alpha-NiS (P63/mmc) by PBE+U -> spin moment of Ni 1.48 μB; vs measured: ordered moment = 1.5 μB (B8, for Ni, 0 K)
orthorhombic Ca<sub>10</sub>Ge<sub>16</sub>B<sub>6</sub>O<sub>51</sub> (No. 32), on the r2SCAN structure by r²SCANh -> computed band gap 4.7 eV
Ba3GeS5 (Pnma), on the r2SCAN+rVV10 structure by B3LYP -> computed band gap 3.5 eV; vs measured: band gap = 3.0 eV (orthorhombic, single crystal)
tetragonal gadolinium rhodium silicide (GdRh<sub>2</sub>Si<sub>2</sub>) (No. 139) by r²SCAN0 -> Debye temperature 483 K
hexagonal titanium gallium nitride (Ti<sub>2</sub>GaN) (No. 194) by r²SCANh -> volume 13 Å³/atom
orthorhombic terbium manganite (No. 62) by r²SCAN0 (remark: 4f moments left out) -> spin moment of Mn 3.32 μB; vs measured: ordered moment = 3.95 μB (for Mn, the largest moment in an elliptical cycloid, at 12 K, by neutron diffraction, on a powder)
delafossite PdCrO<sub>2</sub> by revPBE -> isotropic shear modulus 61.6 GPa, isotropic Young's modulus 163 GPa, isotropic Poisson's ratio 0.326, elastic constant C11 208 GPa, elastic constant C12 87.2 GPa, elastic constant C13 121 GPa
Si2ON2 (Cmc21) by LAK -> isotropic shear modulus 107 GPa, isotropic Young's modulus 262 GPa, isotropic Poisson's ratio 0.225, elastic constant C11 345 GPa, elastic constant C12 98.4 GPa, elastic constant C13 66.8 GPa; vs measured: shear modulus = 90.6 GPa (polycrystal, 100% dense, ultrasonic pulse-echo overlap and resonance), Young's modulus = 222 GPa (ceramic, hot pressed with 5 wt% MgO, 99% dense), Poisson's ratio = 0.2 (ceramic, extrapolated to zero porosity, MgO additive, ultrasonic phase comparison)
orthorhombic zinc monoantimonide by SCAN -> isotropic shear modulus 33.4 GPa, isotropic Young's modulus 83.7 GPa, isotropic Poisson's ratio 0.251, elastic constant C11 98.3 GPa, elastic constant C12 34.0 GPa, elastic constant C13 34.6 GPa; vs measured: shear modulus = 32.16 GPa (single crystal, 300 K, Hill average of ultrasonic elastic constants), Young's modulus = 80.6 GPa (single crystal, 300 K, Hill average of ultrasonic elastic constants), Poisson's ratio = 0.253 (single crystal, 300 K, Hill average of ultrasonic elastic constants)
monoclinic cupric fluoride by PBE+D3 -> energy of formation -1.5 eV/atom; vs measured: formation enthalpy = -538.9 kJ/mol (monoclinic, 298 K)
orthorhombic monocalcium gallate (No. 33) by BLYP -> lattice constant a 10.521 Å, lattice constant b 7.952 Å, lattice constant c 9.371 Å; vs measured: a = 10.189, b = 7.725, c = 9.032 Å (diffraction, on the paper's own axes)
monoclinic Na<sub>2</sub>ZnGe<sub>2</sub>S<sub>6</sub> (No. 9) by DFT-HSE06 -> computed band gap 3.5 eV; vs measured: band gap = 3.25 eV
A15 trivanadium silicide by RPBE -> energy of formation -0.4 eV/atom; vs measured: formation enthalpy = -0.401 eV/atom (A15, 298 K)
monoclinic MoO2 (P21/c) by vdW-DF3-opt2 -> energy of formation -2.1 eV/atom; vs measured: formation enthalpy = -588.9 kJ/mol (298 K)
chalcopyrite zinc germanium diarsenide by r²SCAN0 -> lattice constant a 5.652 Å, lattice constant c 11.142 Å; vs measured: a = 5.672, c = 11.153 Å (chalcopyrite, 298 K)
monoclinic tungsten violet oxide (No. 10) by r²SCAN+D4 -> spin moment of W 0.00 μB